First-principles data

compound & symmetry & case & theory & remark & result & observed \\
\hline
tetragonal RbKS & P42/mmc, No. 131 & - & DFT (PBEsol) & - & directionally averaged long-wavelength refractive index 1.796; ne − no 0.001 & - \\
MoCr5 & C2/m & - & HSEsol & - & electronic density of states near the Fermi level (within about 0.2 eV) 0.441 states/eV per atom & - \\
orthorhombic SrPdPt2O6 & Cmmm, No. 65 & +4.5% biaxial strain in the (100) plane & SOGGA & - & mean atomic volume 13 A^3/atom & - \\
tetragonal CsAgPo & P4/nmm, No. 129 & +2% biaxial strain in the (001) plane & r2SCAN meta-GGA & - & strain energy Es 2.599 meV/atom; average in-plane stress (tensile positive) 0.558 GPa & - \\
monoclinic Cu2NiSiO4 & P2/m, No. 10 & - & MACE-MPA-0 (machine-learned potential) & - & lowest zone-center optical phonon frequency (negative if imaginary) 99.53 1/cm & - \\
hexagonal CaPtP & P63/mmc, No. 194 & - & mTASK & - & electronic density of states near the Fermi level (within about 0.2 eV) 0.403 states/eV per atom & - \\
tetragonal AgCuZnSiTe4 & I-4, No. 82 & - & r2SCAN meta-GGA & without LO-TO splitting & highest optical phonon frequency at Γ 340 1/cm & - \\
Ca2PtH4 & I4/mmm & - & LAK & - & E_form -0.7 eV/atom & - \\
trigonal LiYSTe & P3m1, No. 156 & - & MACE-MPA-0 (machine-learned potential) & - & lowest zone-center optical phonon frequency (negative if imaginary) 91.12 1/cm & - \\
orthorhombic KNa2ZnH5 & Immm, No. 71 & -1.5% biaxial strain in the (001) plane & r2SCAN meta-GGA & without LO-TO splitting & highest optical phonon frequency at Γ 1350 1/cm & - \\
La2Cu2Sn & Immm & - & DFT (PBEsol) & - & electronic density of states near the Fermi level (within about 0.2 eV) 0.769 states/eV per atom; shear modulus (VRH average) 29.38 GPa; isotropic Young's modulus in the Voigt–Reuss–Hill (VRH) scheme 77.69 GPa; free-carrier plasma energy averaged over all directions 3.313 eV; ⟨ρλ⟩ (orientational average) 17.83 10⁻¹⁶ Ω m²; Hill-averaged Poisson ratio 0.322 & - \\
triclinic PbCd5Te3S3 & P1, No. 1 & - & DFT-LDA & - & electron effective mass 0.16 m_e & - \\
Ga2Al3N5 & Imm2 & at 15 GPa & r2SCAN meta-GGA & without LO-TO splitting & highest optical phonon frequency at Γ 847 1/cm & - \\
tetragonal Li2InGaSe4 & I-4, No. 82 & - & r2SCAN meta-GGA & - & calculated direct gap Eg,dir 2.386 eV & - \\
hexagonal TiMoS2Te2 & P-6m2, No. 187 & - & SCAN & - & electronic density of states near the Fermi level (within about 0.2 eV) 0.698 states/eV per atom; spin polarization near the Fermi level 31.44 %; max. atomic spin moment ms 0.148 Bohr magnetons & - \\
tetragonal RbK2CuSe2 & I4/mmm, No. 139 & - & PBEsol+D3 & - & electron effective mass 0.35 m_e & - \\
trigonal CdHgS2 & P3m1, No. 156 & +2.4% biaxial strain in the (0001) plane & PET-OMat-S (machine-learned potential) & - & mean atomic volume 27 A^3/atom & - \\
tetragonal Mn2AlGe & I4mm, No. 107 & +2% uniaxial strain along [110] & SevenNet-l3i5 (machine-learned potential) & - & mean atomic volume 14 A^3/atom & - \\
orthorhombic copper germanium telluride & Imm2, No. 44 & -2.25% uniaxial strain along [001] & r²SCAN-L & - & electronic density of states near the Fermi level (within about 0.2 eV) 0.181 states/eV per atom & - \\
rhombohedral La2RuZn3 & R-3m, No. 166 & - & r2SCAN meta-GGA & - & unit-cell parameter a 5.423 angstrom; lattice parameter c 14.01 angstrom; ρ 8.032 g/cc; mean distance to the closest neighbouring atom 2.881 angstrom & - \\
Cd4ZnS5 & I-4m2 & - & DFT (PBEsol) & doubtful & static dielectric constant ε0 10 & - \\
tetragonal Pd3Au & I4/mmm, No. 139 & -2.25% biaxial strain in the (100) plane, other dimensions held & PET-OMat-S (machine-learned potential) & - & strain energy Es 18.04 meV/atom; average in-plane stress (tensile positive) -8.427 GPa & - \\
tetragonal TiRh2Ge2 & I4/mmm, No. 139 & - & HSE06 hybrid DFT & - & calculated band gap 0.0 eV & - \\
orthorhombic AlB3P2Sb2 & Cmm2, No. 35 & at 6 GPa & r2SCAN meta-GGA & without LO-TO splitting & highest optical phonon frequency at Γ 656 1/cm & - \\
CaMgSe2 & R-3m & - & r2SCAN meta-GGA & - & harmonic average of the effective mass of holes over crystal directions 0.437 m_e & - \\
trigonal GaAl5N6 & P31m, No. 157 & - & PET-OMAD-S+D3(BJ) (machine-learned potential) & - & lowest zone-center optical phonon frequency (negative if imaginary) 194.5 1/cm; κl,avg (300 K) 123.7 W m-1 K-1; in-plane (⊥ c) lattice thermal conductivity at 300 K 118.5 W m-1 K-1; c-axis κ_lat at 300 K 134.1 W m-1 K-1; lattice thermal conductivity (κxx + κyy + κzz)/3 at 300 K with one isotope per element 128.1 W m-1 K-1 & - \\
trigonal Ca2VI6 & P-31m, No. 162 & - & HSE06+D3 & - & maximum zone-centre vibrational frequency of the computational cell 209.1 1/cm; max. atomic spin moment ms 2.684 Bohr magnetons & - \\
MnCu4In & F-43m & +2% uniaxial strain along [110] & r²SCAN+rVV10 & - & electronic density of states near the Fermi level (within about 0.2 eV) 0.319 states/eV per atom; spin polarization near the Fermi level 26.23 %; max. atomic spin moment ms 4.281 Bohr magnetons; strain energy Es 2.258 meV/atom; uniaxial tensile stress (negative in compression) 2.778 GPa & unstrained MnCu4In (P63mc): ordered moment = 4.5 μB (for Mn, at 22 K, by neutron diffraction) \\
tetragonal Li4SrN2 & I41/amd, No. 141 & - & vdW-DF2 & - & harmonic average of the effective mass of holes over crystal directions 3.531 m_e & - \\
monoclinic CsKAg2O4 & C2, No. 5 & -3% biaxial strain in the (001) plane & SevenNet-l3i5 (machine-learned potential) & - & mean atomic volume 23 A^3/atom & - \\
pilsenite (Bi4Te3) & - & - & DFT (PBEsol) & - & calculated band gap 0.0 eV & - \\
tetragonal SrBe2P2 & I4/mmm, No. 139 & - & DFT (PBEsol) & - & mean atomic volume 16 A^3/atom & - \\